According to PBEsol+DMFT, MnTiSb2 (space group P-3m1) has a computed VBM–CBM gap of 0.0 eV. According to DSH, magnesium tantalum oxide (MgTa2O6) (space group #136) ((001) plane strained biaxially by -4.5%, remaining dimensions unchanged) has a computed VBM–CBM gap of 5.7 eV. As measured, unstrained MgTa2O6 (P42/mnm) has a band gap of 4.28 eV (absorption edge in optical transmission). At the r²SCAN level, trigonal BaSi2 (space group #164) (-1.5% equibiaxial strain in (11-20)) shows an average volume per atom of 25 Å³/atom. In the lab, unstrained BaSi2 (P-3m1) shows a volume of 25.20 Å³/atom (diffraction). According to r²SCAN, Tl2MnSnTe4 (space group I-42m) has a magnetic moment of 0.0 μB/atom. According to optB88-vdW, yttrium tin nitride (YSn3N4) (space group #194) has an enthalpy of formation of -0.3 eV atom⁻¹. According to LAK, LuYIn6 (space group P4/mmm) has a computed VBM–CBM gap of 0.0 eV. According to GGA-PBEsol, Li3PSe4 (space group #31) has a computed direct gap Eg,dir of 1.904 eV. At the r²SCAN level, 36H-CSi (+3% [0001] uniaxial strain) shows an average volume per atom of 11 Å³/atom. Experiment gives unstrained CSi (P3m1) a volume of 10.33 Å³/atom (diffraction). At the r²SCAN level, CaTiIrAl intermetallic (space group #129) (-0.5% equibiaxial strain in (110)) (remark: doubtful: the average over energy may be far from the value at the Fermi level itself, and can even change the other way) shows a density of states N(E) averaged over approximately EF ± 0.2 eV of 0.206 states/eV per atom. According to v2-sregTM, Se4TeZr (space group #12) ((100) plane strained biaxially by +3%, remaining dimensions unchanged) has a directionally averaged hole effective mass (harmonic mean) of 0.209 m_0. According to GW (G0W0 from PBE), NaCl-type AgCl has a computed VBM–CBM gap of 2.1 eV. Measurements on AgCl (Fm-3m) find a band gap of 3.2 eV (298 K). According to SevenNet-l3i5 (machine-learned potential), vanadium molybdenum chromium nitride (V2MoCrN4) (space group #187) has an average volume per atom of 9 Å³/atom. At the SCAN+rVV10 level, Ag3AlBa3Cd2Ge6 (space group #22) (remark: doubtful: it includes the strain energy of another functional's geometry) shows an enthalpy of formation of -0.4 eV atom⁻¹. At the PET-OMAD-S (machine-learned potential) level, Al2GeS (space group #122) (at 4 GPa) shows a G_VRH of 29.48 GPa, a Hill-averaged Young's modulus of 78.86 GPa, a single-crystal elastic constant C11 of 103.9 GPa, a single-crystal elastic constant C12 of 71.52 GPa, a single-crystal elastic constant C13 of 66.30 GPa and a single-crystal elastic constant C33 of 111.8 GPa. According to HSE, Mn4FeRu3Ni4Ga4 (space group P-43m) (remark: doubtful) has an average volume per atom of 13 Å³/atom. According to HSE, Rh3NiAl4 (space group P4/mmm) has an enthalpy of formation of -1.2 eV atom⁻¹. According to r²SCAN, yttrium silver selenide (YAgSe2) (space group #12) (lattice fixed to that of YAgS2) has a directionally averaged hole effective mass (harmonic mean) of 0.388 m_0. At the HSE level, stannite Cu2ZnSiS4 (space group I-42m) (-0.8% biaxial strain in the (110) plane) shows a computed VBM–CBM gap of 2.5 eV. Measurements on unstrained Cu2ZnSiS4 (wurtz-stannite, Pmn21) find a band gap of 2.99 eV (indirect, E perpendicular to c, extrapolated to 0 K). According to SevenNet-0 (machine-learned potential), Ge3Si5Sn2 (space group #8) (remark: without LO-TO splitting) has a highest Γ-point phonon frequency of 410 cm-1. At the HSE level, cesium tantalum bromide (Cs2TaBr6) (space group #225) (remark: doubtful: the result may have an error that comes from the set-up or the analysis) shows a single-crystal elastic constant C11 of 0.25 GPa and a single-crystal elastic constant C12 of -14.23 GPa. At the SG4 level, β-cristobalite O2Si (space group #122) ([100]–[001] shear strain: +2.25%) shows an effective mass of electrons of 0.56 m_0. Experiment gives O2Si (amorphous) an electron mass of 0.5 m_e (film, tunnelling effective mass, thermally grown thin oxide, Fowler-Nordheim tunnelling). At the HSE level, Au4Cu3 intermetallic (space group #139) (remark: doubtful: it relaxed to a cell whose proportions differ from the given one's by over 8%) shows a computed VBM–CBM gap of 0.0 eV. At the MS1 level, lanthanum yttrium antimonide (LaY5Sb6) (space group #12) ([100]–[010] shear strain: +3%) shows a computed VBM–CBM gap of 0.0 eV. At the DFT-LDA level, β-tin Si (space group I41/amd) shows a computed VBM–CBM gap of 0.0 eV. In the lab, Si (cubic, Fd-3m) shows a band gap of 1.11 eV.